First-principles data

When the (110) surface of TiTaMoCo (space group F-43m) (4.3 Å film) is calculated with DFT (r2SCAN), the computed bandgap is 0.00 eV.
When the Co2CuAl3(101) surface (space group P4/mmm, tetragonal) (thickness t = 10.8 Å) is calculated with DFT (PBEsol), the computed bandgap is 0.00 eV.
We ran DFT (PBEsol) on Nb2MoAl2 (space group P-1, triclinic) and found that its computed bandgap is 0.00 eV.
When IrCo2AgAl4 (space group R-3m, rhombohedral) is calculated with hybrid DFT (HSE06), the computed bandgap is 0.00 eV.
We ran hybrid DFT (HSE06) on the SrMgPd2(11-20) surface (space group R-3m, rhombohedral) (thickness t = 4.5 Å) and found that its computed bandgap is 0.00 eV.
When the (100) surface of InAl4PSb4 (space group I-4) (9.6 Å film) is calculated with HSEsol, the computed bandgap is 0.88 eV.
When the LaYFe2CGe2(010) surface (space group Cm, monoclinic) (thickness t = 6.0 Å) is calculated with hybrid DFT (HSE06), the computed bandgap is 0.00 eV.
We ran DFT (r2SCAN) on the (10-10) surface of Hf4In2BN (space group P-3m1) (11.5 Å film) and found that its computed bandgap is 0.00 eV.
We ran HISS on RbY2TlS4 (space group P-6m2) and found that its computed bandgap is 3.04 eV.
When La6AgIn5 (space group Cmmm, orthorhombic) is calculated with DFT (PBEsol), the computed bandgap is 0.00 eV.
We ran DFT (PBEsol) on Rb2Hg4ScAlTe8 (space group P222) and found that its computed bandgap is 0.97 eV.
We ran WC on the ordered Na0.5Li0.5O(11-20) surface (space group P63/mmc, hexagonal) (thickness t = 4.9 Å) and found that its computed bandgap is 1.62 eV.
When the (110) surface of La2CoPtGe4 (space group Amm2) (6.1 Å film) is calculated with DFT (r2SCAN), the computed bandgap is 0.00 eV.
We ran HSE12 on Pb4STeSe2 (space group P21/m, monoclinic) and found that its computed bandgap is 1.08 eV.
We ran MGGAC on Sb2SeTe2 (space group P-1, triclinic) and found that its computed bandgap is 0.62 eV. In the lab, Sb2SeTe2 (alloy, R-3m) shows a band gap of 0.38 eV (4.2 K, infrared transmission).
We ran DFT (r2SCAN) on the (110) surface of HfTiTaPd (space group P4mm) (11.4 Å film) and found that its computed bandgap is 0.00 eV.